{"formula": "Pd2ZrBaSb2", "sg": "P-3m1", "case": "-3% biaxial strain in the (0001) plane", "xc": "MACE-MPA-0 (machine-learned potential)", "mean atomic volume [Å³/atom]": 24.4}
{"formula": "FeB-type HfSi", "sg": "Pnma", "xc": "optB88-vdW", "density of electronic states g(E) within roughly 0.4 eV on either side of the Fermi level [states/eV per atom]": 0.266}
{"formula": "Mn2B2Ga", "sg": "Cmmm", "xc": "DFT (PBEsol)", "mean atomic volume [Å³/atom]": 8.9}
{"formula": "Sn3Nb2SSe9", "sg": "P3m1", "case": "+3% biaxial strain in the (0001) plane", "xc": "r2SCAN+rVV10", "density of electronic states g(E) within roughly 0.4 eV on either side of the Fermi level [states/eV per atom]": 0.330, "strain energy [meV atom⁻¹]": 18.73, "avg. in-plane stress (+ = tension) [GPa]": 3.959}
{"formula": "MnB2GeO6", "sg": "R-3", "case": "spins ferromagnetic", "xc": "HSE06 hybrid DFT", "mean atomic volume [Å³/atom]": 9.2}
{"formula": "C22F14", "sg": "C2/m", "xc": "HSE06+D3", "calculated VBM–CBM gap [eV]": 3.09, "expt.": "C22F14 (P21/c): band gap = 2.5 eV (film, 10 nm)"}
{"formula": "Zn3Cu2PtHf3", "sg": "P-62m", "xc": "HSE06 hybrid DFT", "density of electronic states g(E) within roughly 0.2 eV on either side of the Fermi level [states/eV per atom]": 0.499}
{"formula": "half-Heusler PbPtZr", "xc": "r2SCAN meta-GGA", "Hill-averaged Poisson ratio": 0.310, "aggregate compressional wave velocity VP [km s⁻¹]": 4.182, "transverse acoustic velocity vT in polycrystalline form [km s⁻¹]": 2.196, "Debye temperature (elastic) [K]": 258.8}
{"formula": "Sn3Br4I2", "sg": "P-3m1", "case": "+1% biaxial strain in the (0001) plane", "xc": "DFT-LDA", "me* [m_0]": 0.54}
{"formula": "Al4In3P4As3", "sg": "R3m", "case": "at 1.5 GPa", "xc": "r2SCAN meta-GGA", "me* [m_0]": 0.35}
{"formula": "6H-ZnS", "sg": "P63mc", "xc": "Stillinger-Weber (force field)", "mean atomic volume [Å³/atom]": 19.7, "expt.": "ZnS (16-layer polytype, P63mc): volume = 19.78 Å³/atom (diffraction)"}
{"formula": "Ti3Zr2Si4", "sg": "P2_1/c", "xc": "r2SCAN meta-GGA", "mean atomic volume [Å³/atom]": 16.2}
{"formula": "LiNbO3-type TiZnO3", "sg": "R3c", "xc": "HSE06+BSE", "binding energy of the lowest zero-momentum exciton [eV]": 0.475, "photon energy of the first optically allowed exciton resonance [eV]": 4.213, "index of refraction n at a wavelength of 589 nm accounting for electron-hole attraction": 2.440}
{"formula": "CuAuSn", "sg": "I4/mmm", "case": "+2% biaxial strain in the (001) plane", "xc": "SevenNet-l3i5 (machine-learned potential)", "mean atomic volume [Å³/atom]": 19.2}
{"formula": "C14H10N4S4", "sg": "C2/m", "case": "-2.4% uniaxial strain along [001]", "xc": "rVV10", "calculated VBM–CBM gap [eV]": 0.00}
{"formula": "MgZn2Au8", "sg": "C2/m", "xc": "r2SCAN meta-GGA", "incompressibility [GPa]": 130}